formula & symmetry & case & theory & remark & result & measured \\
\hline
MgGe2P2Cl2 & R-3m & - & hybrid DFT (HSE06) & - & calculated band gap 1.82 eV & - \\
monoclinic Hf$_4$Ti$_2$RhIr$_5$Bi$_2$Sb$_4$ & P2$_1$/m & - & DFT (r2SCAN) & - & net moment 0.00 μB per atom & - \\
orthorhombic Pd$_3$CuH$_4$ & Pbam & (110) facet & DFT (r2SCAN) & - & surface energy 0.56 J/m² & - \\
AlNbO3 & Pmn21 & - & DFT (r2SCAN) & - & bulk modulus 156 GPa & - \\
NaYMgTeSe2 & R3m & (11-20) surface & DFT (r2SCAN) & - & surface energy 0.60 J/m² & - \\
CoPd2Be15 & P3m1 & - & DFT (r2SCAN) & - & energy of formation -0.27 eV per atom & - \\
rhombohedral Li$_2$Ta$_2$TeO$_9$ & R3c & - & hybrid DFT (HSE06) & - & net moment 0.00 μB per atom & - \\
ordered MnGa$_{0.5}$Al$_{0.5}$Si & P4mm, No. 99 & - & DFT (r2SCAN) & - & volume 11.9 Å³ per atom & - \\
hexagonal Hf$_2$GaC & P6$_3$/mmc & spin-orbit: if heavy & Ziman's formula (on r2SCAN's electron-phonon coupling, with PBEsol's spin-orbit correction) & - & rise of the phonon-limited resistivity with temperature at 300 K in r2SCAN, with any correction for spin-orbit coupling 0.372 % per K & - \\
monoclinic TaIr$_2$B$_2$ & Cc & - & DFT (r2SCAN) & - & shear modulus 116 GPa; Young's modulus 311 GPa & - \\
triclinic Cr$_2$Ti$_2$O$_7$ & P-1 & - & r2SCAN+U & - & net moment 0.00 μB per atom & - \\
anduoite (ruthenium diarsenide) & - & (010) facet & DFT (r2SCAN) & - & surface energy 1.44 J/m² & - \\
K2Au & Fm-3m & - & DFT (r2SCAN) & - & largest atomic moment 0.07 μB; magnetisation 0.07 T; size of the spin polarisation at Fermi level 33 % & - \\
NiAs-type vanadium monotelluride & - & (11-20) facet & DFT (r2SCAN) & - & surface energy 1.02 J/m² & - \\
CrTi3(PO4)6 & R3 & (11-20) surface, no spin & DFT (r2SCAN) & may be polar & surface energy 1.06 J/m² & - \\
triclinic K$_3$Na$_2$AlGe$_2$S$_8$ & P-1 & - & DFT (r2SCAN) & - & volume 26.3 Å³ per atom & - \\
tetragonal LiCuFeSnS$_4$ & I-4 & - & r2SCAN+U & - & largest atomic moment 3.44 μB; magnetisation 0.00 T; lead of parallel spins over the best other order -4 meV per magnetic atom & - \\
orthorhombic calcium sulfate (CaSO$_4$) & Pmn2$_1$ & - & a learned potential, harmonic, on a structure that the potential relaxed and DFT didn't & - & lowest optical phonon at Γ (negative if imaginary) by a learned potential 92 cm⁻¹; highest phonon at Γ without the LO shift by a learned potential 1179 cm⁻¹; lowest phonon among the waves that double the cell (negative if imaginary) by a learned potential 57 cm⁻¹; most imaginary phonon (negative, or 0 if there is none) by a learned potential 0 cm⁻¹; top of the phonon spectrum by a learned potential 1271 cm⁻¹; mean phonon frequency by a learned potential 495 cm⁻¹ & CaSO4 (Cmcm): highest zone-centre phonon = 1160 cm⁻¹ (Raman) \\
tetragonal Ru$_3$Pt$_3$Ga$_{10}$ & P-4n2 & - & DFT (r2SCAN) & - & density 10.75 g/cm³; cohesive energy 4.54 eV/atom; states at Fermi level 0.094 per eV per atom & - \\
cubic LiCu$_2$Si & Fm-3m & wavelength: 633, thickness: 10 & DFT (PBEsol) & - & contrast of the reflectance between polarisations at 633 nm 0 points; redness a* less yellowness b* 26 & - \\
triclinic hafnium pyrophosphate (HfP$_2$O$_7$) & P-1 & - & DFT (r2SCAN) & - & volume 14.1 Å³ per atom & - \\
monoclinic CaNb$_4$O$_8$ & Cm & - & DFT (r2SCAN) & - & net moment 0.00 μB per atom & - \\
orthorhombic YTcRu & Cmcm & (100) facet & DFT (r2SCAN) & - & work function 3.54 eV & - \\
rhombohedral Tl$_2$SnSe$_2$ & R-3m & (0001) facet & r2SCAN+rVV10 & - & ionization potential 3.53 eV & - \\